Computed values

A neutral Zr vacancy (14-fold site) in Zr6PdBi2 in P31m (27-atom cell) was studied in r2SCAN meta-GGA, where its DOS within ~0.4 eV of E_F equals 0.807 states/eV per atom.
A (001)-oriented surface of monoclinic AlNbO4 (film 12.3 angstroms in thickness) was studied in HSE06@PBE, where its E_vac − E_VBM equals 8.1 eV.
Within HISS+SOC, a (100)-oriented surface of BaAgBi in P4/nmm, no. 129 (film 5.0 angstroms in thickness) is found to have an electron affinity (EA) of 2.5 eV.
NdOBr in P4/nmm was studied in r²SCAN+D3(BJ) (remark: doubtful: the cells may be in different spin or electronic states, so their differences needn't come from the stated change), where its V/N equals 20 A^3/atom. Experiment gives it a volume of 20.49 Å³/atom (diffraction).
Within r2SCAN meta-GGA, a neutral Ti-on-La antisite defect (Ti_La) in LaTi2FeO6 in R3, no. 146 (40 atoms per supercell) is found to have an average outward relaxation of the first-neighbor shell around the defect of -0.470 angstrom and a largest host-atom relaxation distance of 0.471 angstrom.
Within DFT (PBEsol), a neutral Ge vacancy (V_Ge) in Mg2GaGe in P21/m, no. 11 (32 atoms per supercell) is found to have a DOS within ~0.4 eV of E_F of 0.282 states/eV per atom.
Within r²SCAN+rVV10, a neutral Pt-on-Cu antisite defect (Pt_Cu) (site 1 of 2) in FePtCu2 in I-4m2, no. 119 (pure-element reservoirs, 32-atom supercell) (remark: doubtful: it includes the strain energy of another functional's geometry) is found to have an energy of formation of -0.3 eV.
Within DFT (PBEsol), a (11-20) film of FrCrSe2 (about 8 Å thick (on the ordered crystal's own axes)) is found to have a maximum site-projected spin moment of 3.072 Bohr magnetons.